{"formula": "PtAu", "sg": "R-3m, #166", "xc": "PBEsol", "density of electronic states g(E) within roughly 0.2 eV on either side of the Fermi level [states/eV per atom]": 0.606, "avg. Fermi velocity vF [10⁵ m/s]": 6.271}
{"formula": "ordered WS0.75Se1.25", "sg": "Cm, #8", "case": "-1.5% uniaxial strain along [010]", "xc": "GFN1-xTB (tight binding)", "average volume per atom [A^3/atom]": 18}
{"formula": "MnC2O6", "sg": "P21/c, #14", "case": "no spin", "xc": "r²SCAN+D3(BJ)", "unit-cell edge length a [Å]": 4.710, "lattice parameter b [Å]": 6.541, "c-axis length [Å]": 7.871, "density [g/cm^3]": 2.456, "average nearest-neighbor distance ⟨dNN⟩ [Å]": 1.346}
{"formula": "LiFeN", "sg": "P63mc, #186", "case": "+0.75% uniaxial strain along [0001]", "xc": "PBEsol", "remark": "doubtful: the gap is so narrow that the bands may be crossed or inverted", "theoretical E_gap [eV]": 0.1}
{"formula": "PbVO3", "sg": "P4mm, #99", "case": "no spin", "xc": "LDA+U", "remark": "doubtful", "energy difference E − EFM (reference initialized as FM) [meV per V atom]": 592.8}
{"formula": "IrO2", "sg": "P42/mnm", "case": "-4.5% biaxial strain in the (001) plane, other dimensions held", "xc": "PET-OMAD-S (machine-learned potential)", "ΔE vs. the undeformed cell [meV/atom]": 89.77, "average in-plane normal stress (+ tensile, − compressive) [GPa]": -33.95}
{"formula": "cubic perovskite PbSnO3", "case": "started as Pm-3m", "xc": "PBE", "E_f [eV per atom]": -1.2}
{"formula": "ScBAl2N4", "sg": "P3m1, #156", "xc": "PBEsol0", "theoretical E_gap [eV]": 3.9}
{"formula": "ordered CuInS1.5Se0.5", "sg": "C2, #5", "case": "-1% biaxial strain in the (001) plane", "xc": "SevenNet-l3i5 (machine-learned potential)", "average volume per atom [A^3/atom]": 22}
{"formula": "ordered Zr0.5Ti0.5Ge0.5Si0.5S4", "sg": "I-4m2, #119", "case": "at 10 GPa", "xc": "MACE-MPA-0 (machine-learned potential)", "average volume per atom [A^3/atom]": 20}
{"formula": "MgSnO2", "sg": "Amm2", "xc": "SCAN", "remark": "doubtful: it includes the strain energy of another functional's geometry", "E_f [eV per atom]": -1.9}
{"formula": "MgSiN2", "sg": "R3m, #160", "xc": "LDA", "theoretical E_gap [eV]": 1.7, "experiment": "MgSiN2 (wurtzite-type superstructure, orthorhombic, Pna21): band gap = 5.6 eV (powder, X-ray absorption and emission spectroscopy)"}